## LiCdSb (space group P6$_{3}$mc, No. 186)
r2SCAN results
directionally averaged lattice thermal conductivity κ$_{L}$ at 300 K: 1.973 W/(m K)
lattice thermal conductivity perpendicular to the c axis at 300 K: 1.829 W/(m K)
c-axis component of the lattice thermal conductivity tensor at 300 K: 2.259 W/(m K)
isotopically pure lattice thermal conductivity κ$_{pure}$ at 300 K, averaged over x, y and z: 1.984 W/(m K)
lab value: LiCdSb (F-43m): thermal conductivity 3.2 W/(m K) (polycrystal, 303 K, less the electrons' part, laser flash)

## B$_{4}$PAsSb$_{2}$ (space group Amm2, No. 38), biaxial ε$_{∥}$ = +1.5%, (010) plane
PET-MAD-S 1.6+D3(BJ) (machine-learned potential) results
directionally averaged lattice thermal conductivity κ$_{L}$ at 300 K: 130.3 W/(m K)
isotopically pure lattice thermal conductivity κ$_{pure}$ at 300 K, averaged over x, y and z: 151.1 W/(m K)

## Sn$_{2}$PbSiO$_{8}$ (space group C2/m, No. 12)
PBEsol results
remark: doubtful: two programs disagree under PBEsol
directionally averaged lattice thermal conductivity κ$_{L}$ at 300 K: 8.828 W/(m K)
isotopically pure lattice thermal conductivity κ$_{pure}$ at 300 K, averaged over x, y and z: 8.908 W/(m K)

## Al$_{3}$GaN$_{4}$ (space group Pm$\bar{3}$m, No. 221)
PBEsol results
directionally averaged lattice thermal conductivity κ$_{L}$ at 300 K: 34.66 W/(m K)
isotopically pure lattice thermal conductivity κ$_{pure}$ at 300 K, averaged over x, y and z: 34.91 W/(m K)

## HfSnO4 (space group P-421m), 2 + 2 superlattice
PBEsol results
directionally averaged lattice thermal conductivity κ$_{L}$ at 300 K: 19.71 W/(m K)
lattice thermal conductivity perpendicular to the c axis at 300 K: 17.69 W/(m K)
c-axis component of the lattice thermal conductivity tensor at 300 K: 23.74 W/(m K)
isotopically pure lattice thermal conductivity κ$_{pure}$ at 300 K, averaged over x, y and z: 19.98 W/(m K)

## Mg$_{2}$ZnO$_{3}$ (space group I4/mmm, No. 139), uniaxial [110] strain of +1.2%
r2SCAN results
directionally averaged lattice thermal conductivity κ$_{L}$ at 300 K: 20.03 W/(m K)
lattice thermal conductivity perpendicular to the c axis at 300 K: 22.89 W/(m K)
isotopically pure lattice thermal conductivity κ$_{pure}$ at 300 K, averaged over x, y and z: 20.64 W/(m K)

## cubic GaN
r2SCAN results
remark: doubtful
directionally averaged lattice thermal conductivity κ$_{L}$ at 300 K: 217.6 W/(m K)
lab value: GaN (P63mc): thermal conductivity 2 W/(cm K) (approximate)

## zinc-blende InSb (space group F-43m), +4.5% biaxial strain in the (111) plane
PET-OMat-S (machine-learned potential) results
directionally averaged lattice thermal conductivity κ$_{L}$ at 300 K: 7.635 W/(m K)
lattice thermal conductivity perpendicular to the c axis at 300 K: 7.835 W/(m K)
c-axis component of the lattice thermal conductivity tensor at 300 K: 7.235 W/(m K)
isotopically pure lattice thermal conductivity κ$_{pure}$ at 300 K, averaged over x, y and z: 7.662 W/(m K)
lab value: unstrained InSb (F-43m): thermal conductivity 16 W/(m K) (300 K, lattice part), thermal conductivity 0.17 W/(cm K) (273 K), thermal conductivity 20 W/(m K) (300 K)

## anatase-type SnO$_{2}$
r2SCAN results
directionally averaged lattice thermal conductivity κ$_{L}$ at 300 K: 23.93 W/(m K)
lattice thermal conductivity perpendicular to the c axis at 300 K: 26.93 W/(m K)
lab value: SnO2 (P42/mnm): thermal conductivity 30.3 W/(m K) (ceramic, 311 K, 98% SnO2, bulk density 6.62 g/cm3); SnO2 (rutile, P42/mnm): thermal conductivity 55 W/(m K) (in the basal plane)

## HfTiSi2O8 (space group C222)
PET-MAD-S 1.6+D3(BJ) (machine-learned potential) results
directionally averaged lattice thermal conductivity κ$_{L}$ at 300 K: 4.098 W/(m K)
isotopically pure lattice thermal conductivity κ$_{pure}$ at 300 K, averaged over x, y and z: 4.104 W/(m K)

## PdF2-type MgF$_{2}$, at 8 gigapascals
PET-OMat-S (machine-learned potential) results
directionally averaged lattice thermal conductivity κ$_{L}$ at 300 K: 11.76 W/(m K)
isotopically pure lattice thermal conductivity κ$_{pure}$ at 300 K, averaged over x, y and z: 11.89 W/(m K)
lab value: MgF2 (P42/mnm) at ambient pressure: thermal conductivity 14.6 W/(m K) (Kodak Irtran 1)

## marcasite FeS$_{2}$ (space group Pnnm, No. 58), biaxial ε$_{∥}$ = -0.75%, (001) plane
PET-OMat-S (machine-learned potential) results
directionally averaged lattice thermal conductivity κ$_{L}$ at 300 K: 64.63 W/(m K)
isotopically pure lattice thermal conductivity κ$_{pure}$ at 300 K, averaged over x, y and z: 70.30 W/(m K)
lab value: unstrained FeS2 (Pa-3): thermal conductivity 38 W/(m K) (273 K)